Compound & Space group & Case & Theory & Remark & Result & measured \\
\hline
Co12ZnAl3 & P4/mmm & - & DFT-PBE & - & N(E) within ~0.4 eV of EF 1.440 states/eV per atom; DOS spin polarization near EF -75.67 %; largest atomic spin magnetic moment 1.582 Bohr magnetons & - \\
tetragonal TaRe₂ & I4/mmm & - & PW91 & - & N(E) within ~0.2 eV of EF 0.675 states/eV per atom; average band velocity magnitude at EF 6.423 10⁵ m/s & - \\
cubic Y₃ScCu₄ & Im3̄m & biaxial ε∥ = -0.5%, (111) plane & DFT-PBE & - & calculated E_gap 0.00 eV & - \\
trigonal Cd₆S₃SeTe₂ & P3m1 & biaxial ε∥ = +3%, (112̄0) plane & Stillinger-Weber (force field) & - & E_strain 15.65 meV per atom; mean in-plane stress σ∥ (positive = tensile) 2.881 GPa & - \\
calcite-type ScBO₃ & R3̄c & - & CHGNet 0.3.0 (machine-learned potential) & - & cell volume per atom 10.3 Å³/atom & volume 9.93 Å³/atom (diffraction) \\
GeSi2O6 & C2 & +1% biaxial strain in the (100) plane & rigid-ion Morse (force field) & - & cell volume per atom 14.0 Å³/atom & - \\
HgPBr & Cm & - & r2SCAN+D3(BJ) & - & N(E) within ~0.2 eV of EF 0.080 states/eV per atom & - \\
hexagonal CdTe & - & - & SevenNet-0 (machine-learned potential) & without LO-TO splitting & highest phonon wavenumber at q = 0 (without LO–TO splitting) 128 cm-1 & CdTe (F-43m): highest zone-centre phonon 141 cm⁻¹ (Raman scattering) \\
tetragonal YCd₄SbO₄ & P4/mmm & - & DFT (r2SCAN) & - & C33 122.7 GPa; C44 33.46 GPa; polycrystalline Poisson's ratio ν (Hill average) 0.332; polycrystalline longitudinal sound velocity 4.425 km s⁻¹; transverse acoustic velocity vT in polycrystalline form 2.220 km s⁻¹; Debye temperature from elastic constants 283.4 K & - \\
rhombohedral CrNbCSi & R3m & biaxial ε∥ = +2%, (0001) plane & DFT-PBEsol & - & strain perpendicular to the (0001) plane -1.790 % & - \\
CoNiAl2 & Cmmm & +0.5% biaxial strain in the (001) plane & DFT-PBEsol & - & N(E) within ~0.2 eV of EF 0.612 states/eV per atom; E_strain 0.323 meV per atom; mean in-plane stress σ∥ (positive = tensile) 1.143 GPa & - \\
orthorhombic Co₃PdSi₈ & Pmmm & - & GFN1-xTB (tight binding) & - & bulk modulus 145 GPa & - \\